crystal, symmetry, system, functional, remark, result, measured
InSc2N3, #164, [0001] axis strained uniaxially by -2%, GW (G0W0@PBE), -, calculated Eg^dir 3.336 eV, -
InPS4, #82, -, PBEsol, -, conduction-band effective mass 0.34 mₑ, -
Pb2Se2VO8Cl, P21, at 4 GPa, PBEsol, -, calculated band gap 1.09 eV, Pb2Se2VO8Cl (monoclinic) at ambient pressure: band gap = 2.41 eV
ordered HfGe0.5Si1.5, #5, -, PBE, -, density of states within about 0.2 eV of the Fermi energy 0.305 states/eV per atom, -
ordered Sc0.5In0.5N, #164, -, WC, -, orientationally averaged effective hole mass (harmonic average) 0.406 mₑ, -
MoTe2, #11, [010] axis strained uniaxially by -1%, r2SCAN+D3(BJ), -, largest Te–ligand distance in the first coordination shell 2.825 Å; avg. transverse strain εT 0.557 %, -
LuYMg8Rb2Sb8, #12, -, PBEsol, -, length of lattice vector a 15.22 Å; length of lattice vector b 9.316 Å; unit-cell parameter c 11.07 Å; theoretical density 4.595 g/cm^3; ⟨dNN⟩ 2.907 Å; conventional unit-cell parameter β 132.4 °, -
HfSiC2, #186, -, PET-OMat-S (machine-learned potential), -, Voigt–Reuss–Hill shear modulus 45.82 GPa; modulus of elasticity (Hill average) 125.3 GPa; C11 255.2 GPa; C12 89.43 GPa; C13 119.9 GPa; C33 244.1 GPa, -
In4NP2Sb, #115, -, LAK, doubtful, density of states within about 0.2 eV of the Fermi energy 0.017 states/eV per atom, -
1T-NbSe2, -, -3% isotropic strain within the (0001) plane, optB88-vdW, -, average volume per atom 21.3 Å3/atom, unstrained NbSe2 (P-6m2): volume = 22.24 Å³/atom (diffraction)
ordered Mg0.25Zn0.75O, #6, external pressure of 2 GPa, PBE, -, average volume per atom 12.2 Å3/atom, -
HfAl2MgO6, #51, "Pmma ordering, 67% unlike pairs", PBE, -, theoretical density 6.036 g/cm^3; ⟨dNN⟩ 1.926 Å; length of lattice vector a 7.497 Å; length of lattice vector b 5.174 Å; unit-cell parameter c 5.004 Å, -
TiHfGe2O8, #119, -, PBE, -, calculated band gap 2.74 eV, -
Zn2CdMgO4, #8, [010] axis strained uniaxially by +1.5%, PBEsol, -, calculated band gap 0.82 eV, -
SnWS4, #187, -, r2SCAN+rVV10, -, ΔEf -0.51 eV per atom, -
Re3P, #121, -, PBEsol, -, average volume per atom 13.8 Å3/atom, -
GaN, P-6m2, -, HSE06, -, calculated band gap 2.43 eV, "GaN (hexagonal, P63mc): band gap = 3.5 eV (0 K)"
ordered Sb2Se1.5Te1.5, -, sheet, PBEsol, -, CBM depth below vacuum 4.92 eV, -
Ti2PbSrO6, #121, -, PBEsol+U, doubtful, conduction-band effective mass 0.69 mₑ, -
LaAsIn2O6, #164, -, MACE-MPA-0+D3(BJ) (machine-learned potential), without LO-TO splitting, highest Γ-point phonon frequency 571 cm⁻¹, -
NiTi2HfSi4, #6, -, PBEsol, -, min. Ti–1NN distance 2.511 Å; largest Ti–ligand distance in the first coordination shell 2.950 Å, -
CoTi, #221, -4.5% isotropic strain within the (001) plane, LDA, doubtful, density of states within about 0.2 eV of the Fermi energy 1.248 states/eV per atom; ⟨vF⟩ 3.049 10⁵ m/s; strain energy Es 18.07 meV per atom; mean in-plane stress σ∥ (positive = tensile) -5.336 GPa, -
RuAsP, #31, -, PBEsol, -, calculated band gap 0.34 eV, "RuAsP (phase not stated): optical gap = 0.8 eV (298 K, approximate, sintered powder, diffuse reflectance)"
InAlO3, #161, external pressure of 10 GPa, PBE, -, orientationally averaged effective hole mass (harmonic average) 2.796 mₑ, -